Simulation summary

Calculations on cubic columbium carbide (under an applied pressure of 3 GPa) with r2SCAN meta-GGA yield a mean atomic volume of 11.1 Å³/atom. Experimentally, NbC (Fm-3m) at ambient pressure has a volume of 11.16 Å³/atom (diffraction).